Simulation summary

We ran HSE on Pd2AgCu3 [P4/mmm] (remark: without LO-TO splitting) and found that its highest-frequency Γ mode without LO–TO splitting is 208 cm^-1. When B33 NiTi [Cmcm] is calculated with HSEsol (remark: without LO-TO splitting), the highest-frequency Γ mode without LO–TO splitting is 269 cm^-1. We ran optB88-vdW on α-PbO [P4/nmm] (+1.5% biaxial strain in the (110) plane) (remark: without LO-TO splitting) and found that its highest-frequency Γ mode without LO–TO splitting is 395 cm^-1. When Nb6Cu3Ag [Amm2] ((010) biaxial strain, ε = -1.5%) is calculated with PET-OMat-S (machine-learned potential) (remark: without LO-TO splitting), the highest-frequency Γ mode without LO–TO splitting is 247 cm^-1. When Mn5Cu [Cmmm] is calculated with GGA-PBEsol (remark: doubtful; without LO-TO splitting), the highest-frequency Γ mode without LO–TO splitting is 298 cm^-1. When YAu2Al [Fm-3m] (fixed YAu2In cell) is calculated with DFT-LDA (remark: without LO-TO splitting), the highest-frequency Γ mode without LO–TO splitting is 176 cm^-1. When In3Ga [Pm-3m] is calculated with PET-OMat-S (machine-learned potential) (remark: without LO-TO splitting), the highest-frequency Γ mode without LO–TO splitting is 107 cm^-1. When zircon-type LuPO4 [I41/amd] (-3% uniaxial strain along [001]) is calculated with GGA-PBEsol (remark: without LO-TO splitting), the highest-frequency Γ mode without LO–TO splitting is 1063 cm^-1. Measurements on unstrained LuPO4 (I41/amd) find a highest zone-centre phonon of 1067 cm⁻¹ (295 K, micro-Raman). When PdAl [Pmmn] is calculated with PET-OMat-S (machine-learned potential) (remark: without LO-TO splitting), the highest-frequency Γ mode without LO–TO splitting is 294 cm^-1. When Ga3AlPSb3 [Cm] ((010) biaxial strain, ε = -1%) is calculated with GGA-PBEsol (remark: without LO-TO splitting), the highest-frequency Γ mode without LO–TO splitting is 397 cm^-1. When Ga3YN4 [R3m] is calculated with r2SCAN+D3(BJ)-ATM (remark: without LO-TO splitting), the highest-frequency Γ mode without LO–TO splitting is 745 cm^-1. When Ca3MnC4 [C2/m] is calculated with GGA-PBEsol (remark: without LO-TO splitting), the highest-frequency Γ mode without LO–TO splitting is 1520 cm^-1. We ran r²SCAN on RhPt2 [Immm] (remark: without LO-TO splitting) and found that its highest-frequency Γ mode without LO–TO splitting is 182 cm^-1. When CaAg2SiS3Se [P1] is calculated with r²SCAN (remark: without LO-TO splitting), the highest-frequency Γ mode without LO–TO splitting is 511 cm^-1. When Hf3S3Se2Te [P3m1] is calculated with rVV10 (remark: without LO-TO splitting), the highest-frequency Γ mode without LO–TO splitting is 303 cm^-1. We ran r²SCAN on Sr4CdHgP2As2 [Pm] (remark: without LO-TO splitting) and found that its highest-frequency Γ mode without LO–TO splitting is 324 cm^-1. When PtAlSn [F-43m] is calculated with GGA-PBEsol (remark: without LO-TO splitting), the highest-frequency Γ mode without LO–TO splitting is 223 cm^-1. We ran r²SCAN on IrPtSn4 [P4/mmm] ((001) biaxial strain, ε = +0.8%) (remark: without LO-TO splitting) and found that its highest-frequency Γ mode without LO–TO splitting is 191 cm^-1. When CsAgPtF6 [P312] is calculated with GGA-PBEsol (remark: without LO-TO splitting), the highest-frequency Γ mode without LO–TO splitting is 565 cm^-1. We ran MACE-MPA-0 (machine-learned potential) on Na2AgAuSe2 [P-6m2] (remark: without LO-TO splitting) and found that its highest-frequency Γ mode without LO–TO splitting is 161 cm^-1. We ran PET-OMAD-S (machine-learned potential) on BeCd2STe2 [I-4m2] (remark: without LO-TO splitting) and found that its highest-frequency Γ mode without LO–TO splitting is 455 cm^-1. When Ge2Pb7C [R3m] is calculated with r²SCAN (remark: without LO-TO splitting), the highest-frequency Γ mode without LO–TO splitting is 432 cm^-1. When BN [P-6m2] (-3% uniaxial strain parallel to [1-100]) is calculated with GFN1-xTB (tight binding) (remark: without LO-TO splitting), the highest-frequency Γ mode without LO–TO splitting is 1339 cm^-1. Experimentally, unstrained BN (hexagonal, AA' stacking, P63/mmc) has a highest zone-centre phonon of 1366 cm⁻¹ (Raman spectroscopy). When Hf2TiSnC4 [P3m1] is calculated with r²SCAN (remark: without LO-TO splitting), the highest-frequency Γ mode without LO–TO splitting is 745 cm^-1. When CaAg5In [I-4m2] is calculated with GGA-PBEsol (remark: without LO-TO splitting), the highest-frequency Γ mode without LO–TO splitting is 211 cm^-1. When MgCd2WO6 [R3] is calculated with HSE (remark: without LO-TO splitting), the highest-frequency Γ mode without LO–TO splitting is 834 cm^-1. When AgBrCl [P2_1/m] (-1% uniaxial strain parallel to [010]) is calculated with r2SCAN+D3(BJ) (remark: without LO-TO splitting), the highest-frequency Γ mode without LO–TO splitting is 246 cm^-1. When InAl3PSb3 [R3m] is calculated with SevenNet-0 (machine-learned potential) (remark: without LO-TO splitting), the highest-frequency Γ mode without LO–TO splitting is 403 cm^-1. When YPdP [P6_3/mmc] is calculated with GGA-PBEsol (remark: without LO-TO splitting), the highest-frequency Γ mode without LO–TO splitting is 325 cm^-1. We ran HSE on wurtzite CdSe [P63mc] (remark: without LO-TO splitting) and found that its highest-frequency Γ mode without LO–TO splitting is 183 cm^-1. We ran EAM (force field) on PtAgCu2 [Fm-3m] (remark: without LO-TO splitting) and found that its highest-frequency Γ mode without LO–TO splitting is 210 cm^-1. When TiMo2TaSi4 [Pmm2] (uniaxial ε_[010] = +3%, ε⊥ = 0) is calculated with PET-OMAD-S (machine-learned potential) (remark: without LO-TO splitting), the highest-frequency Γ mode without LO–TO splitting is 396 cm^-1.